When Sn₂MnReO₆ (#225) (at the lattice parameters of Pb₂MnReO₆) is calculated with PBEsol (remark: doubtful), the density of states within about 0.2 eV of the Fermi level is 0.400 states/eV per atom, the spin polarisation near the Fermi level is -14.78 % and the largest spin moment on one atom is 3.292 μB. We ran PBEsol on Ti₆NiPt (#200) and found that its density of states within about 0.2 eV of the Fermi level is 1.255 states/eV per atom. When Ta₅Nb₄ (#139) (under uniaxial strain of +3% in the [001] direction) is calculated with v2-sregTM, the density of states within about 0.2 eV of the Fermi level is 1.426 states/eV per atom. We ran MVS on NbVPt₆ (#123) and found that its density of states within about 0.2 eV of the Fermi level is 0.879 states/eV per atom, its spin polarisation near the Fermi level is 79.50 % and its largest spin moment on one atom is 1.983 μB. We ran vdW-DF-C09 on Mn₂O₃ (#148) and found that its density of states within about 0.2 eV of the Fermi level is 0.618 states/eV per atom and its largest spin moment on one atom is 2.327 μB. Experimentally, Mn2O3 (Pbca) has an ordered moment of 3.5 μB (for Mn, 2 K, neutron powder diffraction). We ran EV93 on VSnS3Se (Pm) and found that its density of states within about 0.2 eV of the Fermi level is 0.378 states/eV per atom, its spin polarisation near the Fermi level is 83.04 % and its largest spin moment on one atom is 1.186 μB. When VNi2Al (Fm-3m) is calculated with HSE12s, the density of states within about 0.2 eV of the Fermi level is 0.432 states/eV per atom and the mean Fermi velocity is 5.064 10⁵ m/s. When Hf₂TaNiSi₄ (#25) is calculated with r2SCAN, the density of states within about 0.2 eV of the Fermi level is 0.476 states/eV per atom. When hcp Nb (#194) is calculated with PBEsol, the density of states within about 0.2 eV of the Fermi level is 1.357 states/eV per atom, the mean Fermi velocity is 4.913 10⁵ m/s and the energy relative to the bcc structure is 313.6 meV/atom. When CsCl-type CoSi (Pm-3m) (-3% biaxial strain in the (001) plane) is calculated with r2SCAN, the density of states within about 0.2 eV of the Fermi level is 0.431 states/eV per atom, the mean Fermi velocity is 3.590 10⁵ m/s, the spin polarisation near the Fermi level is -47.64 % and the largest spin moment on one atom is 0.723 μB. We ran r2SCAN on NbRh₄Al (#216) and found that its density of states within about 0.2 eV of the Fermi level is 0.807 states/eV per atom, its shear modulus (Hill average) is 74.80 GPa, its Young's modulus (Hill average) is 202.6 GPa, its elastic constant C11 is 318.2 GPa, its elastic constant C12 is 188.0 GPa and its elastic constant C44 is 82.07 GPa. We ran HSE06 on rock salt InTe and found that its density of states within about 0.2 eV of the Fermi level is 0.431 states/eV per atom and its mean Fermi velocity is 10.63 10⁵ m/s. When La₂PdCu (#123) is calculated with r2SCAN, the density of states within about 0.2 eV of the Fermi level is 0.847 states/eV per atom, the mean Fermi velocity is 4.445 10⁵ m/s, the shear modulus (Hill average) is 16.79 GPa, the Young's modulus (Hill average) is 46.30 GPa, the elastic constant C11 is 93.83 GPa and the elastic constant C12 is 51.84 GPa. We ran r2SCAN on Mn₂CrTiS₆ (#146) (remark: not the ground state) and found that its density of states within about 0.2 eV of the Fermi level is 0.343 states/eV per atom, its spin polarisation near the Fermi level is 99.99 % and its largest spin moment on one atom is 4.084 μB. We ran r2SCAN on A15 V₃Au (ε_biax = +0.75% in the (111) plane) and found that its density of states within about 0.2 eV of the Fermi level is 1.596 states/eV per atom, its energy relative to the unstrained cell is 1.158 meV/atom and its mean in-plane stress, positive in tension is 1.883 GPa. We ran HISS on Y6NiGe2 (P-62m) (+2% biaxial strain in the (10-10) plane) and found that its density of states within about 0.2 eV of the Fermi level is 0.858 states/eV per atom.